DFT results

Crystal, Symmetry, Case, Functional, Result, experiment
CsBa2SnS4Cl, "P2_1/c, No. 14", -, r²SCAN0, cell volume per atom 31 Å³/atom, "volume 30.44 Å³/atom (153 K, diffraction)"
Sr(NO3)2, Pa-3, on the r2SCAN structure, r²SCAN with independent particles and r²SCAN's gap, high-frequency dielectric constant 2.94, electronic permittivity 2.46